At the r2SCAN+rVV10 level, Rh₂PtInB in #123 shows a ΔHf of -0.44 eV per atom.

According to HSE06, La₄SnSe₃ in #139 (ε = +1.6% along [100], all other strain components zero) has a density of states within about 0.2 eV of the Fermi energy of 0.350 states/eV per atom, a strain energy Es of 3.505 meV per atom and a tension-positive uniaxial stress of 2.267 GPa.

According to LDA, CaAg in Cmcm has a volume of 24.6 Å3/atom. In the lab, it shows a volume of 27.22 Å³/atom (diffraction).

According to PBEsol, ScAgS2 in C2 has a bulk modulus B0 of 70 GPa.

At the r²SCAN level, Sc₈LiMg₃ in #8 shows a density of states within about 0.4 eV of the Fermi energy of 1.235 states/eV per atom, a highest zone-center phonon frequency of the computed cell of 316.3 1/cm and an energy of mixing ΔE_mix (reference states: Sc₂Mg and Sc₂Li, both in space group Cmcm) of 5.454 meV per atom.

At the GFN1-xTB (tight binding) level, zinc-blende AlP in F-43m shows a volume of 21.5 Å3/atom.

According to MACE-MPA-0 (machine-learned potential), Rb₂LuScS₄ in #10 (remark: without LO-TO splitting) has a highest-frequency Γ mode without LO–TO splitting of 285 1/cm.

According to DD-r2SCANH, NaKH2 in R3m has a theoretical smallest direct gap of 6.012 eV.

At the HSE06 level, RbKHgTe in #119 shows a theoretical bandgap energy of 2.48 eV.

According to PET-OMat-S (machine-learned potential), NaAlSbH in #186 has a volume of 22.8 Å3/atom.

According to LDA, ordered Mg₀.₅Cd₀.₅Sc in #225 (using the MgSc₂In cell parameters) has a theoretical bandgap energy of 0.00 eV.

According to r²SCAN, YPd₂Al in #194 has a volume of 18.7 Å3/atom.

At the LDA level, ordered CdS₀.₅Te₀.₅ in #166 (2 GPa) shows a density of states within about 0.2 eV of the Fermi energy of 0.261 states/eV per atom and a mean magnitude of the group velocity on the Fermi surface of 5.668 10⁵ m/s.

According to HSE06, HfPdAgAl in F-43m (at 5 GPa) (remark: without LO-TO splitting) has a highest-frequency Γ mode without LO–TO splitting of 239 1/cm.

At the r²SCAN level, Cr₂Ni in #227 (using the Cr₂Ir cell parameters) shows a magnetization M of 0.00 μB per atom.

At the RPA@r2SCAN level, NaRhS2 in P-3m1 shows a ΔHf of -0.97 eV per atom.

According to HSE06, cubic Laves phase YbCo₂ ((001)-plane biaxial strain: +3%) has a theoretical bandgap energy of 0.00 eV.

At the PBEsol+U level, CaTa₂O₆ in #12 (remark: doubtful) shows a harmonic average of the effective mass of holes over crystal directions of 1.391 m0.

According to r2SCAN+D3(BJ), ordered CaOBr₀.₇₅Cl₀.₂₅ in #8 (remark: doubtful) has a harmonic average of the effective mass of holes over crystal directions of 1.249 m0.

According to PBEsol, In4GaPAs4 in R3m (+4.5% biaxial strain in the (0001) plane, other dimensions held) has a strain energy Es of 42.65 meV per atom and a half-trace of the in-plane stress tensor (compression negative) of 5.162 GPa.

At the mBEEF level, CsKBiF₆ in #156 (remark: doubtful: the average over energy may be far from the value at the Fermi level itself, and can even change the other way) shows a density of states within about 0.4 eV of the Fermi energy of 0.298 states/eV per atom.

At the PBEsol level, Cs2Sr2BiAs in P4mm (remark: without LO-TO splitting) shows a highest-frequency Γ mode without LO–TO splitting of 141 1/cm.

According to mTASK, Pb₄CdSTe₄ in #160 (remark: doubtful) has a CBM effective mass of 0.17 m0.

According to PBEsol, ordered PbS₀.₂₅Se₀.₅Te₀.₂₅ in #10 ((001)-plane biaxial strain: -0.8%) has a volume of 28.8 Å3/atom.